Simulation summary

formula, space group, case, functional, remark, result, measured
SnO, -, sheet, HSE06@PBE, -, calculated band gap 3.97 eV, -
Ga4Al2P5As, Cm, -1% biaxial strain in the (001) plane, GW (G0W0 from PBE), -, calculated band gap 2.05 eV, -
zinc-blende HgSe, -, -, PET-OMAD-S (machine-learned potential), -, atomic volume 28.8 Å³ per atom, volume = 28.15 Å³/atom (diffraction)
SrTiO3, #99, -, GW (G0W0 from PBE), -, calculated minimum direct band gap 3.902 eV, "SrTiO3 (cubic perovskite, Pm-3m): smallest direct gap = 3.77 eV (single crystal, 300 K, spectroscopic ellipsometry)"
Pb8Cd2S5Te5, #8, "under uniaxial strain of +2% in the [100] direction, other dimensions fixed", GGA-PBE, -, average electron effective mass 0.28 m0, -
Cu3Hg3P4, #215, -, PET-OMAD-S (machine-learned potential), -, atomic volume 18.8 Å³ per atom, -
CaTiO2Se, #123, -, MACE-MPA-0 (machine-learned potential), -, min. optical phonon freq. at Γ (imag. as negative) -288.4 cm-1, -
LaFeCu4In, R-3m, -, GGA-PBE, -, heat of formation -0.11 eV per atom, -
ZnNiO2, R-3m, -, GGA-PBEsol, -, largest on-site spin moment 1.514 μ_B, -
MgZnO2, Pm, -0.5% biaxial strain in the (001) plane, PET-OMat-S (machine-learned potential), -, atomic volume 9.9 Å³ per atom, -
TaSSe, -, "2D sheet, biaxial in-plane strain ε = +4%", SevenNet-0 (machine-learned potential), -, energy relative to the unstrained structure 32.75 meV/atom; mean in-plane stress (σ_xx + σ_yy)/2 (negative in compression) 3.825 N/m, -
Hf2Ti2CN3, #25, -, rSCAN, doubtful: it includes the strain energy of another functional's geometry, heat of formation -1.78 eV per atom, -
BaHfPBi, R3m, -, PET-MAD-S 1.6 (machine-learned potential), without LO-TO splitting, top zone-centre optical mode 246 cm-1, -
Cd4S3Se, #160, -1% isotropic strain within the (0001) plane, PET-OMat-S+D3(BJ) (machine-learned potential), -, energy relative to the unstrained structure 1.444 meV/atom; average in-plane stress (tensile positive) -0.908 GPa, -
Hg6TeS2Se3, Cm, -, GGA-PBE, -, atomic volume 31.0 Å³ per atom, -
MgZn3O4, Cm, -1.5% biaxial strain in the (100) plane, GGA-PBE, -, average electron effective mass 0.21 m0, -
Au, #229, -, r²SCAN, -, N(E) within ~0.2 eV of E_F 0.274 states/eV per atom; average band velocity magnitude at E_F 14.59 10⁵ m/s, -
BP, #187, -, PBE0@PBE, -, calculated band gap 1.62 eV, BP (F-43m): band gap = 2.1 eV
ErDy2Co13B2, #191, -, GGA-PBE, -, heat of formation -0.25 eV per atom, -
PtSnV2Se8, P3m1, -, r²SCAN, -, N(E) within ~0.4 eV of E_F 0.442 states/eV per atom; spin polarization near E_F 71.54 %; largest on-site spin moment 1.501 μ_B, -
Sr2HfTiO6, #123, +2% isotropic strain within the (001) plane, GGA-PBEsol, doubtful, energy relative to the unstrained structure 11.72 meV/atom, -
TiSi, #65, -, GGA-PBEsol, -, atomic volume 14.1 Å³ per atom, -
In2NP, P3m1, -, GGA-PBEsol, -, atomic volume 20.1 Å³ per atom, -
HfZrMo4N6, #146, +1.6% isotropic strain within the (0001) plane, GGA-PBE, -, unit cell dimension a 5.157 Å; length of lattice vector c 17.20 Å; ρ 9.274 g/cm³; average nearest-neighbor distance ⟨d_NN⟩ 2.218 Å; shortest center-to-vertex distance in the Mo coordination polyhedron 2.204 Å; d_max from Mo to its first coordination shell 2.265 Å, -
Cd4SSe2Te, #25, +2% [010] uniaxial strain, GGA-PBEsol, -, atomic volume 28.9 Å³ per atom, -
Sn, #206, +2% [001] uniaxial strain, PET-MAD-S 1.6 (machine-learned potential), -, energy relative to the unstrained structure 2.231 meV/atom; uniaxial stress σ (positive in tension) 1.106 GPa, -
ε-Fe, -, -1.5% [11-20] uniaxial strain, GGA-PBE, doubtful, unit cell dimension a 2.456 Å; length of lattice vector c 3.896 Å; ρ 9.200 g/cm³; average nearest-neighbor distance ⟨d_NN⟩ 2.404 Å; shortest center-to-vertex distance in the Fe coordination polyhedron 2.404 Å; d_max from Fe to its first coordination shell 2.456 Å, "unstrained Fe (alpha, Im-3m): density = 7.874 g/cm³"
WMo2VS8, Imm2, +1.5% shear strain between [001] and [010], GGA-PBE, -, N(E) within ~0.4 eV of E_F 0.230 states/eV per atom, -
Ti2PdAg, Pmm2, -, DFT-LDA, doubtful: it includes the strain energy of another functional's geometry, heat of formation -0.27 eV per atom, -
HfZrSi2O8, #119, +1.2% [100] uniaxial strain, GGA-PBEsol, -, energy relative to the unstrained structure 1.825 meV/atom; uniaxial stress σ (positive in tension) 4.421 GPa, -
SnSiGeO6, #1, -1.5% isotropic strain within the (001) plane, r²SCAN, -, atomic volume 14.0 Å³ per atom, -
AlGe2TaO6, Fm-3m, at 7.5 GPa, DFT-LDA, -, average electron effective mass 0.27 m0, -